Simulation summary

GGA-PBEsol run on Sr2ScRuO6 in P-1, on the lattice of Sr2LaRuO6 finished: maximum local spin moment = 1.897 μ_B, median optical transition energy = 4.228 eV; vs experiment: unstrained Sr2ScRuO6 (P21/c): ordered moment = 1.97 μB (for Ru, 3 K, neutron powder diffraction)